cubic perovskite CaF$_3$Tl by DFT (PBEsol) → shear modulus (VRH average) 25.37 GPa, Young's modulus E in the Hill approximation 66.34 GPa, C$_{11}$ 119.4 GPa, C$_{12}$ 26.48 GPa, C$_{44}$ 16.51 GPa
Cs2NaInCl6 in Fm-3m, +1.6% biaxial strain in the (001) plane, other dimensions held by HSE06@PBE → calculated min. direct gap 4.491 eV; vs measured: unstrained Cs2NaInCl6 (Fm-3m): optical gap = 4.9 eV (powder, UV-vis absorption)